Formula	Symmetry	Case	experimental value	Theory	Remark	Result
SSc6Te2(100) surface	#14	-	-	DFT (r2SCAN)	-	E_vac − EF 3.21 eV
MgZnS2	Pna21	-	-	B3LYP	-	high-frequency dielectric constant ε∞ 4.33; lowest zone-center optical phonon frequency 79 cm^-1; highest optical phonon frequency for q → 0 including the nonanalytic term 397 cm^-1
defect chalcopyrite Al2HgS4	-	-	-	DD-r2SCANH with spin-orbit coupling	-	DD-r²SCANH Eg(min. direct) − Eg(fundamental) 0.09 eV
In3S2Se2(201) surface	#12	-	-	r2SCAN+rVV10	-	surface energy σ 0.36 J/m^2
MgO3Si	#60	-	-	DD-r2SCANH	-	DD-r²SCANH Eg(min. direct) − Eg(fundamental) 0.00 eV
O23Rb6Si10	#38	-	-	DFT (r2SCAN)	-	magnetic moment per atom 0.00 μ_B/atom
rock-salt MgS	Fm-3m	-	-	DD-RSH-CAM	-	computed band gap 4.47 eV
double perovskite In2MnNiO6	-	-	-	Boltzmann equation in the hybrid HSE06	without scattering by spins	max-to-min anisotropy ratio of the phonon thermal conductivity at 300 K from HSE06 BTE calculations 1.32; HSE06 Boltzmann-transport lattice thermal conductivity κl along the poorest-conducting direction at 300 K 2.55 W/mK; average lattice thermal conductivity at 300 K (HSE06) 2.96 W/mK
Th2Pd2In	P4/mbm	-	-	DFT (r2SCAN)	-	E_f -0.84 eV atom⁻¹
Mn4O9Ta2	#165	-	band gap 3.5 eV (powder, UV-vis diffuse reflectance)	hybrid DFT (HSE06)	-	computed band gap 4.04 eV
BeCdSe2	#122	temperature: 300	-	Boltzmann equation in the hybrid HSE06	-	direction-averaged lattice thermal conductivity κ_lat at 300 K from the HSE06 phonon BTE 7.77 W/mK; HSE06 Boltzmann-transport lattice thermal conductivity κl along the poorest-conducting direction at 300 K 6.94 W/mK; max-to-min anisotropy ratio of the phonon thermal conductivity at 300 K from HSE06 BTE calculations 1.18; average phonon linewidth-to-frequency ratio at 300 K from the Boltzmann transport equation with HSE06 0.90 %; HSE06 BTE fraction of phonon thermal conductivity arising from intermode tunneling at 300 K 1.00 %
Ca3Pd	#62	-	-	DFT (r2SCAN)	-	magnetic moment per atom 0.00 μ_B/atom